First-principles data

Task: estimate the HSE06@PBE result for tetragonal Hf2PbSiO8 (space group I-4m2, no. 119).
Answer: calculated smallest direct gap 3.688 eV

Q: What does PBE give for rhombohedral In2GaAlO6 (space group R3, no. 146) (uniaxial strain ∥ [0001]: +3%, transverse dimensions constant)?
A: The calculated smallest direct gap is 1.796 eV.

Q: What does AM05+SOC give for fluorite-type SnO2 (space group Fm-3m)?
A: The volume is 10.9 Å³ per atom.
In the lab, SnO2 (P42/mnm) shows a volume of 11.92 Å³/atom (diffraction).

Task: estimate the PBEsol result for monoclinic Sn4Ge3C (space group Pm, no. 6).
Answer: calculated band gap 0.00 eV